{"compound": "AlNbO4 (aluminum niobate)", "space_group": "F-43m", "method": "DFT-r2SCAN", "volume [Å3/atom]": 23.6}
{"compound": "CdGe2I6", "space_group": "C2/m", "method": "rVV10", "volume [Å3/atom]": 36.7}
{"compound": "VF5", "space_group": "Cc", "system": "at 0.5 GPa", "method": "HSE06+D3(BJ)", "volume [Å3/atom]": 14.3, "measured": "VF5 (Pnma) at ambient pressure: volume 14.16 Å³/atom (diffraction)"}
{"compound": "ScPt2Zn", "space_group": "I4/mmm", "method": "SCAN+rVV10", "volume [Å3/atom]": 15.1}
{"compound": "YRu2GeP", "space_group": "I4mm", "method": "AM05", "volume [Å3/atom]": 16.2}
{"compound": "GeSiCSn", "space_group": "P3m1", "method": "DFT-HSE06", "volume [Å3/atom]": 18.4}
{"compound": "cubic ZrO2", "space_group": "Fm-3m", "method": "r2SCAN+D3(BJ)", "volume [Å3/atom]": 10.9, "measured": "volume 10.99 Å³/atom (diffraction)"}
{"compound": "K2FBr", "space_group": "R-3m", "method": "DFT-PBEsol", "volume [Å3/atom]": 26.0}
{"compound": "CsRbSrTe2O8", "space_group": "R3m", "method": "DFT-PBEsol", "volume [Å3/atom]": 18.5}
{"compound": "Cd4STe3", "space_group": "Pmn21", "method": "DFT-PBEsol", "volume [Å3/atom]": 31.5}
{"compound": "A15 niobium", "method": "revTPSS", "volume [Å3/atom]": 18.4, "measured": "Nb (Im-3m): volume 18.07 Å³/atom (diffraction)"}
{"compound": "Ag2ZrSeTe2", "space_group": "Cmc21", "method": "DFT-PBEsol", "volume [Å3/atom]": 24.7}